- tetragonal Ge1 V1 W1 [I4mm]: r2SCAN+rVV10 mean atomic volume 14.3 Å3/atom
- tetragonal ordered SnS0.5Se0.5 [I41/amd], on the lattice of Pb2SSe: r2SCAN (remark: without LO-TO splitting) highest phonon wavenumber at q = 0 (without LO–TO splitting) 143 cm⁻¹
- rhombohedral B1 In2 N5 Y2 [R-3m]: HISS calculated minimum direct band gap 2.691 eV, hole effective mass m_h* harmonically averaged over directions 0.637 m_0
- rhombohedral Cd1 O1 [R3m], +2% uniaxial strain along [0001], other dimensions held: PET-OMat-S+D3(BJ) (machine-learned potential) (remark: without LO-TO splitting) highest phonon wavenumber at q = 0 (without LO–TO splitting) 438 cm⁻¹; vs experiment: unstrained Cd1 O1 (rocksalt, Fm-3m): highest zone-centre phonon = 262 cm⁻¹ (infrared measurements)
- In3Ga2P3As2 [Imm2], -1% biaxial strain in the (001) plane: r2SCAN+D4 energy relative to the unstrained structure 1.613 meV atom⁻¹, average in-plane stress (tensile positive) -1.080 GPa
- monoclinic ordered Cd0.25Zn0.75S0.25Se0.75 [Cm]: PBEsol transverse sound velocity v_t of the polycrystalline aggregate 2.199 km s⁻¹, Θ_D (elastic) 258.5 K
- monoclinic Hg1 Se3 Zn2 [Cc]: LDA electron band mass 0.04 m_0
- rhombohedral ordered Cd0.625Mg0.375Se0.5Te0.5 [R3m]: PBEsol calculated E_gap 0.43 eV
- monoclinic Au1 B1 O2 [Cc]: evGW0@r2SCAN calculated minimum direct band gap 3.037 eV
- tetragonal Au3 Hf1 [I4/mmm]: MACE-MPA-0 (machine-learned potential) heat of formation -0.41 eV/atom
- paramontroseite VO2, +1% biaxial strain in the (001) plane: MACE-MPA-0 (machine-learned potential) (remark: doubtful: it relaxed to a cell whose proportions differ from the given one's by over 8%) energy relative to the unstrained structure 2.047 meV atom⁻¹, average in-plane stress (tensile positive) 2.861 GPa
- orthorhombic ordered PtCd0.5Zn0.5 [Pmmm]: SCAN mean atomic volume 15.3 Å3/atom; vs experiment: PtCd0.5Zn0.5 (P4/mmm): volume = 15.22 Å³/atom (diffraction)